First-principles data

DFT-PBE gives CoVO4 [Cmmm] a density of states within about 0.2 eV of the Fermi level of 0.519 states/eV per atom.
DFT-PBE predicts that YSc2InN4 [I-4m2] (-1% equibiaxial strain in (001)) has a mean electron effective mass of 0.30 electron masses.
DFT-PBE predicts that ordered Hf0.25Zr0.75O2 [Pmm2] (+0.8% equibiaxial strain in (100)) has a mean electron effective mass of 0.84 electron masses.
DFT-PBE gives delafossite CuAlO2 [R-3m] a lowest optical phonon at the zone centre (negative if imaginary) of 149.6 cm⁻¹, a mean electronic relative permittivity of 5.511, a long-wavelength refractive index (mean over directions) of 2.348 and a birefringence (extraordinary less ordinary index) of -0.308. In the lab, it shows an electronic permittivity of 5.1 (single crystal, in the basal plane, fit to refractive-index dispersion from interference fringes).
DFT-PBEsol gives MgZnSi2O6 [R3] (remark: doubtful) a hole mass (harmonic mean over directions) of 2.117 m_e.
rev-vdW-DF2 predicts that an isolated sheet of SrSnSe2Te has a mean distance to the nearest neighbour of 2.910 Å, a height between the outermost atoms of 7.449 Å, a lattice constant a of 4.203 Å and a mean distance from the Sr site to its 3 nearest neighbours of 2.914 Å.
MACE-MPA-0 (machine-learned potential) predicts that Mo2Ti2CN3 [P3m1] has a lowest optical phonon at the zone centre (negative if imaginary) of 68.43 cm⁻¹.
DFT-PBE gives ordered Cd0.5Zn0.5S0.75Se0.25 [Pm] a formation energy of -0.66 eV per atom.
DFT-PBEsol predicts that L1₂-ordered AgPt3 (uniaxial [001] strain of -4.5%) has a volume of 15.2 Å³ per atom. When unstrained AgPt3 (Pm-3m) is measured, the volume is 14.83 Å³/atom (diffraction).
SevenNet-0 (machine-learned potential) gives ordered Cd0.75Zn0.25Se0.5Te0.5 [P3m1] (uniaxial [0001] strain of -3%) (remark: without LO-TO splitting) a highest zone-center phonon frequency of 199 cm⁻¹.
DFT-r2SCAN gives GaAl3N4 [Pm] a mean electron effective mass of 0.29 electron masses.
DFT-PBE predicts that a sheet of ScSbSeTe2 (+1% uniaxial strain along a shortest lattice vector) (remark: doubtful: the k-points may have missed a band edge, or a crossing of bands) has an ionization potential of 5.80 eV.
MACE-MPA-0 (machine-learned potential) gives Cr3SnP [P-42_1m] (remark: without LO-TO splitting) a highest zone-center phonon frequency of 345 cm⁻¹.
DFT-PBE predicts that ordered NaTa0.5Nb0.5O3 [Pmm2] has a formation energy of -2.59 eV per atom.
DFT-PBE gives GaAl5PSb4As [Pm] (+0.75% equibiaxial strain in (100)) a lattice constant a of 7.340 Å, a lattice constant b of 4.291 Å, a lattice constant c of 10.50 Å, a density of 4.005 g/cm³, a mean distance to the nearest neighbour of 2.556 Å and a shortest distance from Al to its first shell of neighbours of 2.445 Å.
DFT (LDA) predicts that Al3Ta3N8 [P-6] has a formation energy of -1.28 eV per atom.